Simulation summary

Experimentally, Hf5Sn3 (P63/mcm) has a volume of 21.79 Å³/atom (diffraction). Calculations on Hf₅Sn₃ (P6₃/mcm) with DFT (PBEsol) yield a volume of 21.3 Å³/atom.